Within vdW-DF-cx, ordered Cd₁.₅Mg₀.₅SnSe₃ (P4mm) (remark: doubtful: it includes the strain energy of another functional's geometry) is found to have a formation energy of -0.3 eV/atom.

Within GGA-PBE, 2H-CuInO2 (P63/mmc) (+3.6% biaxial strain in the (0001) plane, other dimensions held) is found to have an energy relative to the unstrained cell of 24.41 meV/atom and a mean in-plane stress, positive in tension of 7.024 GPa.

Within r²SCAN, ordered Ge₀.₅Si₀.₅O₂ (P-42₁m) (at 2.5 GPa) is found to have a hole mass (harmonic mean over directions) of 1.270 m_e.

Within PBE0+D3(BJ), rocksalt aluminum nitride (at 3 GPa) is found to have a calculated smallest direct gap of 8.102 eV. When AlN (F-43m) is measured, the smallest direct gap is 5.93 eV (film, spectroscopic ellipsometry).

Cu3 Sn1 (P-6m2) (on the lattice of Au3Sn) was studied in GGA-PBE, where its density of states within about 0.2 eV of the Fermi level equals 0.366 states/eV per atom.

Within PET-OMat-S (machine-learned potential), ordered PtCoSi₀.₅Ge₁.₅ (Pm) is found to have a volume of 15 Å³/atom.

Within r²SCAN, O6 Si2 Sn1 (C222) (-1.5% biaxial strain in the (100) plane) is found to have a calculated band gap of 3.8 eV.

ordered Hf₀.₅Ti₀.₅O₂ (Cm) (-1% uniaxial strain along [010]) was studied in PET-OMat-S (machine-learned potential), where its energy relative to the unstrained cell equals 0.820 meV/atom and its uniaxial stress, positive in tension equals -1.961 GPa.

Within r²SCAN, Mg5ZnO6 (P-3m1) is found to have a mean electron effective mass of 0.44 m_e.

Within GGA-PBEsol, Hf1 S6 Zr2 (Immm) is found to have a density of 5.205 g/cm³, a mean distance to the nearest neighbour of 2.661 Å, a lattice constant a of 4.378 Å, a lattice constant b of 6.174 Å, a lattice constant c of 13.06 Å and a mean distance from the S site to its 4 nearest neighbours of 2.674 Å.

A sheet of HfSeTe (+3% biaxial strain in its plane) was studied in r²SCAN (remark: doubtful), where its ionization energy equals 5.3 eV.

Within PET-OMat-S (machine-learned potential), Co2 Pt1 Rh1 (Cmmm) (remark: without LO-TO splitting) is found to have a highest zone-center phonon frequency of 244 cm-1.